Simulation summary

## Ni<sub>6</sub>SbSe<sub>2</sub> (space group No. 107)
PET-OMat-S (machine-learned potential) results
formation energy: -0.18 eV/atom

## AlB<sub>3</sub>N<sub>4</sub> (space group No. 115), (110) biaxial strain, ε = -1.5%
r2SCAN results
volume: 6.8 Å³/atom

## Mg4SSe3 (space group Pm)
vdW-DF-cx results
volume: 26.0 Å³/atom

## titania (TiO<sub>2</sub>) (space group No. 137), lattice fixed to that of HfO<sub>2</sub>
HSE06 results
calculated smallest direct gap: 3.544 eV
measured: unstrained TiO2 (anatase, I41/amd): smallest direct gap 3.98 eV (experiment quoted from earlier work)

## BrClI<sub>2</sub>In<sub>4</sub> (space group No. 8)
HSE06 results
calculated band gap: 1.36 eV

## GeSe<sub>2</sub>Sn, freestanding sheet, uniaxially strained by +2% along a shortest lattice vector, transverse dimensions unchanged
PBE results
remark: doubtful: the k-points may have missed a band edge, or a crossing of bands
ionization energy: 4.94 eV

## MoReS<sub>2</sub>Se<sub>2</sub> (space group No. 187), (0001) biaxial strain, ε = +3.6%
r2SCAN results
density of states within about 0.2 eV of the Fermi level: 0.611 states/eV per atom

## GaN<sub>5</sub>Sc<sub>4</sub> (space group No. 166)
r2SCAN results
calculated band gap: 0.75 eV

## PbSb2O6-type strontium metaantimonate
PBE+D3(BJ) results
mean electron effective mass: 0.40 m_e

## Ag<sub>2</sub>NbO<sub>6</sub>V (space group No. 225)
r2SCAN results
formation energy: -1.90 eV/atom

## KTl2FeF6 (space group Fm-3m)
PBE+U results
volume: 18.4 Å³/atom

## rutile VO2 (space group P42/mnm)
LDA+U results
net magnetic moment: 0.33 μB/atom

## orthorhombic calcium chloride (space group No. 58), (100) biaxial strain, ε = +1%
PBEsol results
energy relative to the unstrained cell: 0.577 meV/atom
mean in-plane stress, positive in tension: 0.396 GPa

## Ge<sub>2</sub>HfO<sub>8</sub>Zr (space group No. 47)
PBE results
remark: without LO-TO splitting
highest zone-center phonon frequency: 839 cm-1

## Cd<sub>6</sub>S<sub>2</sub>SeTe<sub>3</sub> (space group No. 157)
SevenNet-0 (machine-learned potential) results
lowest optical phonon at the zone centre (negative if imaginary): 34.64 cm⁻¹

## PdPt<sub>3</sub>Si<sub>4</sub> (space group No. 6)
PET-OMAD-S (machine-learned potential) results
lowest optical phonon at the zone centre (negative if imaginary): 34.37 cm⁻¹

## Ge5C7 (space group P3m1), at 1 GPa
rVV10 results
volume: 11.8 Å³/atom

## GaIn<sub>3</sub>Se<sub>4</sub> (space group No. 65), +3% [001] uniaxial strain
MACE-MPA-0 (machine-learned potential) results
energy relative to the unstrained cell: 3.006 meV/atom
uniaxial stress, positive in tension: 1.278 GPa

## AuCu<sub>2</sub>In<sub>2</sub>Ni (space group No. 156)
SevenNet-0 (machine-learned potential) results
formation energy: -0.04 eV/atom

## O<sub>4</sub>SiSn (space group No. 119)
PBE results
formation energy: -1.78 eV/atom

## AlGaNSb (space group No. 156)
rVV10 results
volume: 19.8 Å³/atom

## N<sub>5</sub>Ti<sub>4</sub>Zr (space group No. 87), -1.2% [100] uniaxial strain
PBE results
volume: 10.1 Å³/atom

## NiW<sub>2</sub> (space group No. 225)
SevenNet-l3i5 (machine-learned potential) results
remark: without LO-TO splitting
highest zone-center phonon frequency: 228 cm-1

## SnSi7 (space group P-4m2), on the lattice of GeSi7
PBEsol results
bulk modulus: 107 GPa

## AlNiRuW (space group No. 216), lattice fixed to that of RuCoNiAl
r2SCAN results
net magnetic moment: 0.00 μB/atom

## wurtzite cuprous chloride (space group No. 186), -1% [1-100] uniaxial strain
PET-OMat-S+D3(BJ) (machine-learned potential) results
lowest optical phonon at the zone centre (negative if imaginary): 25.22 cm⁻¹

## copper diphosphide (CuP<sub>2</sub>) (space group No. 14), under +1.5% shear between [010] and [001]
LDA results
remark: doubtful
hole mass (harmonic mean over directions): 0.359 m_e

## Ge<sub>7</sub>Si (space group No. 215)
PBEsol results
lowest optical phonon at the zone centre (negative if imaginary): 65.72 cm⁻¹

## magnesium metatitanate (MgTiO<sub>3</sub>) (space group No. 161), lattice fixed to that of MgSiO<sub>3</sub>
PBE results
lowest optical phonon at the zone centre (negative if imaginary): 262.5 cm⁻¹
mean electronic relative permittivity: 5.231
long-wavelength refractive index (mean over directions): 2.287
birefringence (extraordinary less ordinary index): -0.113
measured: unstrained MgTiO3 (geikielite (hexagonal), R-3): refractive index 2.19 (mean index)

## AlGaP<sub>2</sub> (space group No. 160), -1.5% [1-100] uniaxial strain
GFN1-xTB (tight binding) results
volume: 21.7 Å³/atom

## CoNi<sub>3</sub>Si<sub>8</sub> (space group No. 65), +1% biaxial strain parallel to (001), zero out-of-plane strain
PBEsol results
mean distance to the nearest neighbour: 2.318 Å
shortest distance from Ni to its first shell of neighbours: 2.331 Å
longest distance from Ni to its first shell of neighbours: 2.358 Å

## LaMg<sub>2</sub>O<sub>6</sub>Ta (space group No. 148), +2% biaxial strain parallel to (0001), zero out-of-plane strain
MACE-MPA-0 (machine-learned potential) results
energy relative to the unstrained cell: 11.72 meV/atom
mean in-plane stress, positive in tension: 6.788 GPa